Calculated properties

monoclinic HoNa₃Cl₆ (P2₁/c, No. 14), (001)-oriented surface, 10.1-Å-thick slab
functional: HSE
computed band-gap energy: 5.57 eV

monoclinic Ag₂SbF₈ (C2/m, No. 12), (010)-oriented surface, 7.7-Å-thick slab
functional: BEEF-vdW
computed band-gap energy: 0.00 eV

rhombohedral Al₂PtSr (R3̄m, No. 166), (112̄0)-oriented surface, 4.3-Å-thick slab
functional: r²SCAN
computed band-gap energy: 0.00 eV

Zr3Se2 (Fmmm)
functional: HSE
computed band-gap energy: 0.00 eV

rhombohedral Fe₇V₆ (R3̄m, No. 166)
functional: GGA-PBEsol
remark: doubtful
computed band-gap energy: 0.00 eV

orthorhombic CoNbTe₂ (Cmce, No. 64)
functional: rVV10
computed band-gap energy: 0.00 eV

hexagonal ZnPbSe₂ (P6₃mc, No. 186), atomically thin sheet, 1L
functional: HSE
computed band-gap energy: 1.09 eV

rhombohedral Pt₃Rh (R3̄m, No. 166)
functional: GGA-PBEsol
computed band-gap energy: 0.00 eV

monoclinic SnSeO₅ (C2/c, No. 15)
functional: B3PW91
computed band-gap energy: 4.00 eV

rhombohedral Sc₄S (R3̄m, No. 166)
functional: HSE12s
computed band-gap energy: 0.00 eV

Sc4AgZn2Al (R-3m), (10-10) surface, 4.1 Å film
functional: HSE
computed band-gap energy: 0.00 eV

tetragonal InPu (P4/mmm, No. 123), (101)-oriented surface, 10.5-Å-thick slab
functional: LDA
computed band-gap energy: 0.00 eV

Zn₅Ni₂La, (010) thin film, slab thickness of about 7 Å, indexed in the ordered cell, Zn atoms nearest the surface replaced with Mg
functional: GGA-PBEsol
computed band-gap energy: 0.00 eV

cubic caesium silver iron chloride, (110)-oriented surface, 7.1-Å-thick slab
functional: HSE
remark: not the ground state
computed band-gap energy: 2.41 eV
lab value: bulk Cs2AgFeCl6 (Fm-3m): band gap = 1.55 eV

monoclinic Mo₂WS₆ (Cm, No. 8), atomically thin sheet, 2 monolayers
functional: GW (G0W0 from r²SCAN)
computed band-gap energy: 1.87 eV

cubic PdPtMgGe (F4̄3m, No. 216), (110)-oriented surface, 6.6-Å-thick slab
functional: HSE
computed band-gap energy: 0.00 eV

Co2NiAl5 (I4mm), (100) surface, 5.9 Å film
functional: r²SCAN+rVV10
computed band-gap energy: 0.00 eV

trigonal yttrium(III) fluoride (YF₃) (P3̄c1, No. 165)
functional: SCAN+rVV10
computed band-gap energy: 8.39 eV

triclinic TiCsSeS₂ (P1̄, No. 2), (100)-oriented surface, 21.5-Å-thick slab
functional: HSEsol+SOC
computed band-gap energy: 1.74 eV

hexagonal InPtTh (P6̄2m, No. 189), (101̄0)-oriented surface, 13.0-Å-thick slab
functional: HSE
computed band-gap energy: 0.00 eV

tetragonal Pt₃Ir (P4/nmm, No. 129), (100)-oriented surface, 8.2-Å-thick slab
functional: HSE
computed band-gap energy: 0.00 eV

tetragonal Ga₂Pt₂Ba (P4/nmm, No. 129), (100)-oriented surface, 8.9-Å-thick slab
functional: HISS
computed band-gap energy: 0.00 eV

rhombohedral Hf₄TeSe₃H₄I₄ (R3m, No. 160)
functional: evGW0@r²SCAN
computed band-gap energy: 2.82 eV

monoclinic Ge₄Si (C2/m, No. 12), (100)-oriented surface, H-passivated thin film, t = 5.7 Å
functional: HSE06@PBE
computed band-gap energy: 2.47 eV
lab value: bulk Ge0.8Si0.2 (alloy, Fd-3m): band gap = 0.86 eV (single crystal)

AuAg4 (I4/m), (110) surface, 13.6 Å film
functional: HSE
computed band-gap energy: 0.00 eV

hexagonal In₃Cu₂Y₃ (P6̄2m, No. 189), (101̄0)-oriented surface, 6.5-Å-thick slab
functional: LDA
computed band-gap energy: 0.00 eV

monoclinic CuYCaTe₃ (P2₁/m, No. 11), (010)-oriented surface, 4.2-Å-thick slab
functional: HSE12s
computed band-gap energy: 2.27 eV

MnFe2PdNi2 (P4mm)
functional: HSE
computed band-gap energy: 0.00 eV

tetragonal NiPd₂RuGe₂ (P4₂/nmc, No. 137), (001)-oriented surface, 19.1-Å-thick slab
functional: r²SCAN
computed band-gap energy: 0.00 eV

hexagonal PdSrAs (P6₃/mmc, No. 194)
functional: r²SCAN
computed band-gap energy: 0.00 eV

BaSrPt2Te2 (Imm2)
functional: r²SCAN
computed band-gap energy: 0.00 eV

MgLaCu (P-62m)
functional: EV93
computed band-gap energy: 0.00 eV